CuAuLi8 (I41/a), +1% biaxial strain in the (001) plane by PBEsol → cell volume per atom 16.0 Å³ per atom
rock-salt NbC (Fm-3m) by r²SCAN → cell volume per atom 11.4 Å³ per atom; vs experimental value: volume 11.16 Å³/atom (diffraction)